{"formula": "InZn2CdO4", "sg": "I-42m", "xc": "r2SCAN", "atomic volume [Å³/atom]": 14}
{"formula": "PrK2SbS4", "sg": "Cm", "xc": "r2SCAN+rVV10", "atomic volume [Å³/atom]": 27}
{"formula": "CaSb2O4", "sg": "C2/m", "xc": "HSEsol", "atomic volume [Å³/atom]": 17}
{"formula": "TiCu2O3", "sg": "Pmmn", "xc": "r2SCAN+U+rVV10", "atomic volume [Å³/atom]": 10}
{"formula": "Zr8C3N4", "sg": "C2/m", "xc": "r2SCAN", "atomic volume [Å³/atom]": 13}
{"formula": "VS2", "sg": "P63/mmc", "xc": "HSE06+D3", "atomic volume [Å³/atom]": 16}
{"formula": "Be5Ni", "sg": "F-43m", "xc": "r2SCAN", "atomic volume [Å³/atom]": 8}
{"formula": "ZrBiSrCs3Te3", "sg": "P-1", "xc": "r2SCAN", "atomic volume [Å³/atom]": 48}
{"formula": "Cs5SnP3", "sg": "P21/c", "xc": "r2SCAN+rVV10", "atomic volume [Å³/atom]": 37}
{"formula": "NbTiS", "sg": "P4/nmm", "xc": "rev-vdW-DF2", "atomic volume [Å³/atom]": 16}
{"formula": "TmLa3", "sg": "Pm-3m", "xc": "r2SCAN", "atomic volume [Å³/atom]": 35}
{"formula": "2H-molybdenum(IV) telluride", "sg": "P6_3/mmc", "xc": "vdW-DF-cx", "atomic volume [Å³/atom]": 25, "measured": "volume = 24.96 Å³/atom (diffraction)"}
{"formula": "AlFeBP3O12", "sg": "P-3", "xc": "r2SCAN+U", "atomic volume [Å³/atom]": 11}
{"formula": "half-Heusler CaLiP", "xc": "r2SCAN", "atomic volume [Å³/atom]": 23}
{"formula": "MoWScB6", "sg": "Pbam", "xc": "r2SCAN", "atomic volume [Å³/atom]": 9}
{"formula": "Ga2Hg", "sg": "P-3m1", "xc": "r2SCAN+rVV10", "atomic volume [Å³/atom]": 20}